First-principles data

1. NaTlNi2O3 (space group P212121): r²SCAN largest spin moment on one atom 1.580 μB
2. Sr₂GeMnO₆ (space group P3̄m1, #164), at 6 gigapascals: PBEsol0 (remark: not the ground state) largest spin moment on one atom 2.576 μB
3. Li₂CoMn₃O₈ (space group R3m, #160), (0001) biaxial strain, ε = +1%: rSCAN largest spin moment on one atom 2.655 μB
4. LiCrS₂ (space group P3̄m1, #164): GGA-PBE (remark: not the ground state) largest spin moment on one atom 2.689 μB [measured: ordered moment = 2.26 μB (for Cr, by neutron scattering)]
5. TiBr3, sheet: r2SCAN+rVV10 largest spin moment on one atom 0.899 μB
6. CdFe2O4 (space group I41/amd): GGA-PBEsol largest spin moment on one atom 3.652 μB
7. KSr₃V₄O₁₂ (space group P2, #3): PBE+U largest spin moment on one atom 1.010 μB
8. SrMn₄O₆ (space group P4̄m2, #115): PBE+U largest spin moment on one atom 4.030 μB